| formula | symmetry | system | functional | remark | result | lab value |
|---|---|---|---|---|---|---|
| Cd₄HgS₄Te | I-4m2 | - | r²SCAN | without LO-TO splitting | top optical phonon 273 cm⁻¹ | - |
| CdHg₂TeSSe | P2₁ | - | HSE | - | theoretical band gap 0.70 eV | - |
| CaSr₃S₄ | P4/mmm | - | SevenNet-l3i5 (machine-learned potential) | - | lowest optical phonon at the zone centre (negative if imaginary) 59.07 cm⁻¹ | - |
| K2CdSiS4 | I-42m | - | PET-OMAD-S (machine-learned potential) | without LO-TO splitting | top optical phonon 485 cm⁻¹ | - |
| LiTe₂S | Cm | - | PET-MAD-S 1.6 (machine-learned potential) | - | lowest optical phonon at the zone centre (negative if imaginary) -79.27 cm⁻¹ | - |
| cubic ZrAl₃ | - | - | r2SCAN+SOC | - | volume 17.0 Å³ per atom | ZrAl3 (I4/mmm): volume = 17.28 Å³/atom (diffraction) |
| TaVNbRu | Imma | - | optPBE-vdW | - | theoretical band gap 0.00 eV | - |
| RhGaS | Pmn2₁ | - | HSE | - | lattice constant a 2.907 Å; lattice constant b 5.395 Å; lattice constant c 6.145 Å; density 7.052 g/cm³; mean distance to the nearest neighbour 2.327 Å; shortest distance from S to its first shell of neighbours 2.270 Å | - |
| Sc₃VO₄Br₄ | Fmm2 | - | rVV10 | - | theoretical band gap 0.50 eV | - |
| Mg₃BeN₂O | P4/mmm | - | GGA-PBEsol | - | elastic constant C33 326.7 GPa; elastic constant C44 43.90 GPa; Poisson's ratio (Hill average) 0.267; longitudinal speed of sound in a polycrystal 8.880 km/s; transverse speed of sound in a polycrystal 5.003 km/s; elastic Debye temperature 763.7 K | - |
| Pt₃Ge | Pm-3m | with the lattice vectors of Ni₃Ge | PET-OMat-S (machine-learned potential) | without LO-TO splitting | top optical phonon 351 cm⁻¹ | - |
| Ba₂PbSrO₄ | Cmmm | - | optB88-vdW | - | elastic Debye temperature 322.1 K | - |